Computed values

Calculations on CsTaS₃ [P6₃mc] ((0001) biaxial strain, ε = +1%) with r²SCAN yield a lattice constant a of 7.491 Å, a lattice constant c of 6.034 Å, a density of 4.644 g/cm³, a mean distance to the nearest neighbour of 2.601 Å, a shortest distance from Cs to its first shell of neighbours of 3.750 Å and a longest distance from Cs to its first shell of neighbours of 3.832 Å.
With LDA, we obtain for Li2AgAl [Fm-3m] a density of states within about 0.2 eV of the Fermi level of 0.289 states/eV per atom, a mean Fermi velocity of 10.65 10⁵ m/s, a shear modulus (Hill average) of 25.60 GPa, a Young's modulus (Hill average) of 66.66 GPa, an elastic constant C11 of 63.95 GPa and an elastic constant C12 of 52.14 GPa.
Calculations on Sc2GeSiO7 [Cm] with SevenNet-l3i5 (machine-learned potential) yield a volume of 12.3 Å³/atom.
Calculations on MgZn₄S₅ [R3m] ((0001) biaxial strain, ε = +1%) with GGA-PBE yield a volume of 21.0 Å³/atom.
Calculations on Sc6Mn16Pd7 [Fm-3m] with GGA-PBE yield a formation energy of -0.07 eV/atom.
Calculations on BaPt₂Se₃ [P4₁2₁2] with GGA-PBE (remark: doubtful) yield a hole mass (harmonic mean over directions) of 2.346 m_e.
Calculations on MgZn₂S₂Se [P3m1] with GGA-PBEsol yield a lowest optical phonon at the zone centre (negative if imaginary) of 49.86 cm⁻¹, a mean electronic relative permittivity of 5.734 and a long-wavelength refractive index (mean over directions) of 2.395.
With r²SCAN+rVV10, we obtain for MgO [P4/mmm] an electron effective mass of 0.40 m_e.
With MEAM (force field), we obtain for Mn₃CoNi₄ [Cmmm] ((001) biaxial strain, ε = +0.8%) (remark: doubtful: it relaxed to a cell whose proportions differ from the given one's by over 8%) a volume of 11.6 Å³/atom.
Calculations on Si₃Sb₄ [P6₃/m] (uniaxially strained by -3% along [1-100]) with GGA-PBEsol yield a lattice constant c of 4.365 Å, a density of 4.370 g/cm³, a mean distance to the nearest neighbour of 2.615 Å, a shortest distance from Si to its first shell of neighbours of 2.596 Å, a longest distance from Si to its first shell of neighbours of 2.667 Å and a mean transverse strain of 0.855 %.
Calculations on Ta₂NiS₅ [Cmcm] with PET-OMAD-S+D3(BJ) (machine-learned potential) (remark: without LO-TO splitting) yield a highest zone-center phonon of 413 cm-1. Measurements on it find a highest zone-centre phonon of 393 cm⁻¹ (the highest Raman-active mode, by Raman scattering, on a single crystal).
With spline MEAM (force field), we obtain for omega-phase Ti (at 12 gigapascals) a volume of 16.0 Å³/atom. In experiments on Ti (P63/mmc) at ambient pressure, the volume is 17.66 Å³/atom (diffraction).
Calculations on InAl₃N₄ [P3m1] (at 5 gigapascals) with GW (G₀W₀@PBE) yield a theoretical smallest direct gap of 2.676 eV.
With PET-OMAD-S (machine-learned potential), we obtain for MoRe [Cmm2] (at 9 gigapascals) a volume of 14.6 Å³/atom.
Calculations on SnGe₂Si₃N₈ [C2] with r²SCAN yield a volume of 11.0 Å³/atom.
Calculations on AlTaO₄ [Cmc2₁] (applied [001]–[010] shear of +2.25%) with GGA-PBEsol (remark: doubtful) yield an electron effective mass of 2.15 m_e.
With PBE0, we obtain for zinc-blende SiGe (+1% biaxial strain in (001), no Poisson relaxation) a theoretical smallest direct gap of 3.130 eV.
With MACE-MPA-0 (machine-learned potential), we obtain for HgCdSTe [R3m] an elastic constant C44 of 11.74 GPa, a Poisson's ratio (Hill average) of 0.347, a longitudinal speed of sound in a polycrystal of 3.022 km/s, a transverse speed of sound in a polycrystal of 1.463 km/s and an elastic Debye temperature of 154.8 K.
With LDA, we obtain for YBaCuFeO₅ [P4mm] (uniaxially strained by +1.5% along [001]) a mean transverse strain of -0.214 %.
With rev-vdW-DF2, we obtain for Sb₄PI [P4mm] a density of states within about 0.2 eV of the Fermi level of 0.493 states/eV per atom.
With rVV10, we obtain for BN [P-6m2] a theoretical smallest direct gap of 4.428 eV. When BN (hexagonal (h-BN), P63/mmc) is measured, the smallest direct gap is 6.45 eV (film, doped, 300 K, photocurrent excitation spectroscopy).
Calculations on KLaTi₂O₆ [P4/mmm] ((100) biaxial strain, ε = +1.5%) with GGA-PBE (remark: doubtful) yield an electron effective mass of 0.58 m_e.
Calculations on RuPdGe [P4/nmm] (+3% biaxial strain in (001), no Poisson relaxation) with GGA-PBE yield a density of states within about 0.2 eV of the Fermi level of 1.217 states/eV per atom, a spin polarisation near the Fermi level of -8.73 %, a largest spin moment on one atom of 0.498 μB, an energy relative to the unstrained cell of 23.51 meV/atom and a mean in-plane stress, positive in tension of 7.661 GPa.
Calculations on orthorhombic perovskite BaTiO₃ (+1.5% uniaxial deformation along [001], cell otherwise fixed) with GGA-PBEsol (remark: without LO-TO splitting) yield a highest zone-center phonon of 536 cm-1. Experimentally, unstrained BaTiO3 (Amm2) has a highest zone-centre phonon of 532 cm⁻¹ (Raman scattering).
Calculations on W₂CoAl₅ [P4/mmm] (uniaxially strained by +1.5% along [100]) with MACE-MPA-0 (machine-learned potential) yield an energy relative to the unstrained cell of -0.107 meV/atom and a uniaxial stress, positive in tension of -0.169 GPa.
Calculations on IrPt₃Si₄ [Pm] ((001) biaxial strain, ε = -2.25%) with GGA-PBE yield a lattice constant a of 5.416 Å, a lattice constant b of 3.536 Å, a lattice constant c of 6.146 Å, a density of 12.55 g/cm³, a mean distance to the nearest neighbour of 2.415 Å and a shortest distance from Ir to its first shell of neighbours of 2.409 Å.
With MACE-MPA-0 (machine-learned potential), we obtain for Ba2CdTeS6 [I4/m] (at 3 GPa) a volume of 25.8 Å³/atom.
With GGA-PBE, we obtain for InCuSn₂ [Pmma] (same cell size and shape as AuCuSn₂) a density of states within about 0.2 eV of the Fermi level of 0.394 states/eV per atom.
With GGA-PBE, we obtain for HfZrGe₂O₈ [Pmmm] a hole mass (harmonic mean over directions) of 2.189 m_e.
Calculations on β-SiC with MEAM (force field) yield an energy relative to the Imm2 structure of -532.1 meV/atom.
Calculations on InGaSb₂ [P3m1] (at 6 gigapascals) with GGA-PBEsol (remark: without LO-TO splitting) yield a highest zone-center phonon of 234 cm-1.
Calculations on Hf₃SnO₈ [I-42m] with GGA-PBE yield a volume of 11.5 Å³/atom.